PBE0 run on MgNbFeAl in F-43m, on the lattice of MgNbRuAl finished: theoretical smallest direct gap = 2.090 eV, largest spin moment on one atom = 0.021 μB
MACE-MPA-0 (machine-learned potential) run on tetragonal intermetallic VNi2Ga in P4/mmm finished: volume = 12 Å³ per atom; vs lab value: VNi2Ga (Fm-3m): volume 12.23 Å³/atom (diffraction)